First-principles data

LAK gives Ga2AlInO6 (space group R3) (remark: doubtful: it includes the strain energy of another functional's geometry) a formation energy from the elements of -2.4 eV atom⁻¹. DFT (PBEsol) gives LiIr (space group P-6m2, hexagonal) a formation energy from the elements of -0.2 eV atom⁻¹. r2SCAN meta-GGA gives TiPtSe3Te (space group Cm, monoclinic) (remark: doubtful: it includes the strain energy of another functional's geometry) a formation energy from the elements of -0.7 eV atom⁻¹. DFT (PBE) predicts that HfZrMo4 (space group F-43m) has a formation energy from the elements of -0.2 eV atom⁻¹. PBE+D3(BJ) gives Sr6GaBiO2 (space group P4/mmm, tetragonal) (remark: doubtful: it includes the strain energy of another functional's geometry) a formation energy from the elements of -1.5 eV atom⁻¹. rVV10 gives a 2D sheet of 3R-MoSe2 (space group R3m, rhombohedral) (1-layer) (remark: doubtful: it includes the strain energy of another functional's geometry) a formation energy from the elements of -0.5 eV atom⁻¹. r2SCAN meta-GGA gives ordered PdSe0.25S1.75 (space group R3, rhombohedral) (remark: doubtful: it includes the strain energy of another functional's geometry) a formation energy from the elements of -0.3 eV atom⁻¹. PBE+rVV10L gives ordered Ge0.7Si0.3 (space group R3m, rhombohedral) (remark: doubtful: it includes the strain energy of another functional's geometry) a formation energy from the elements of 0.0 eV atom⁻¹. r2SCAN+rVV10 gives a 2D sheet of ScGe2SbS5 (space group P3m1, trigonal) (1-layer) a formation energy from the elements of -0.8 eV atom⁻¹. DFT (PBEsol) gives Ta2Si (space group I4/mcm, tetragonal) a formation energy from the elements of -0.6 eV atom⁻¹. When it is measured, the formation enthalpy is -125.5 kJ/mol, or -0.43364 eV/atom (298 K). DFT-LDA gives TiNbGe2 (space group Cmmm, orthorhombic) (remark: doubtful: it includes the strain energy of another functional's geometry) a formation energy from the elements of -0.4 eV atom⁻¹. DFT (PBEsol) predicts that HfSnO4 (space group P21/m, monoclinic) (remark: doubtful: it relaxed to a cell whose proportions differ from the given one's by over 8%) has a formation energy from the elements of -2.6 eV atom⁻¹. PET-MAD-S 1.6 (machine-learned potential) gives HfNF (space group P-1) a formation energy from the elements of -2.7 eV atom⁻¹. MACE-MPA-0 (machine-learned potential) predicts that Ga4AlPAs4 (space group Imm2) has a formation energy from the elements of -0.4 eV atom⁻¹. DFT (PBE) predicts that InGaAl2O6 (space group R3, rhombohedral) has a formation energy from the elements of -2.3 eV atom⁻¹. PET-MAD-S 1.6 (machine-learned potential) gives W3Ge2Si4 (space group C2/m) a formation energy from the elements of -0.1 eV atom⁻¹. SCAN gives WHfMo2Se8 (space group Pmm2, orthorhombic) (remark: doubtful: it includes the strain energy of another functional's geometry) a formation energy from the elements of -0.7 eV atom⁻¹. rev-vdW-DF2 predicts that W3MoS4Te2Se2 (space group Pm, monoclinic) has a formation energy from the elements of -0.6 eV atom⁻¹. SevenNet-l3i5 (machine-learned potential) predicts that HfNbC2 (space group P-6m2) has a formation energy from the elements of -0.6 eV atom⁻¹. PET-MAD-S 1.6 (machine-learned potential) gives Zr2CSe (space group R-3m, rhombohedral) a formation energy from the elements of -1.4 eV atom⁻¹. DFT (PBE) predicts that NaLiNb2O6 (space group R3) (remark: doubtful: it includes the strain energy of another functional's geometry) has a formation energy from the elements of -2.5 eV atom⁻¹. DFT (PBEsol) gives ordered Ta0.5Nb0.5P (space group Pc, monoclinic) (remark: doubtful: it includes the strain energy of another functional's geometry) a formation energy from the elements of -1.1 eV atom⁻¹. DFT (PBEsol) predicts that orthorhombic YTiO3 (remark: doubtful: it includes the strain energy of another functional's geometry) has a formation energy from the elements of -3.3 eV atom⁻¹. r2SCAN+D3(BJ)-ATM gives 2H-SnS2 (space group P-3m1) a formation energy from the elements of -0.6 eV atom⁻¹. Experiment gives it a formation enthalpy of -153.55 kJ/mol (298 K). PW91 predicts that B20 NiSi (space group P213, cubic) (remark: doubtful: it includes the strain energy of another functional's geometry) has a formation energy from the elements of -0.4 eV atom⁻¹. As measured, NiSi (Pnma) has a formation enthalpy of -86.3 kJ/mol. PET-OMat-S (machine-learned potential) gives Co2Cu2Al (space group Imm2, orthorhombic) a formation energy from the elements of -0.1 eV atom⁻¹. DFT (PBEsol) predicts that Pb3SSeTe (space group P3m1, trigonal) (remark: doubtful: it includes the strain energy of another functional's geometry) has a formation energy from the elements of -0.5 eV atom⁻¹. DFT (PBE) predicts that Y4O4Br3Cl (space group I4mm, tetragonal) has a formation energy from the elements of -3.0 eV atom⁻¹. vdW-DF-C09 predicts that Hf3Mo2WN6 (space group P-62m, hexagonal) (remark: doubtful: it includes the strain energy of another functional's geometry) has a formation energy from the elements of -1.3 eV atom⁻¹. rev-vdW-DF2 gives Hf2TaGe4Si2 (space group C222, orthorhombic) a formation energy from the elements of -0.4 eV atom⁻¹. DFT (PBE) predicts that TiRuV2O6 (space group R3, rhombohedral) has a formation energy from the elements of -2.1 eV atom⁻¹. PBE+D3(BJ) predicts that InP (space group P4/nmm, tetragonal) has a formation energy from the elements of 0.1 eV atom⁻¹. As measured, InP (sphalerite, F-43m) has a formation enthalpy of -22 kcal/mol, or -0.477 eV/atom (298 K).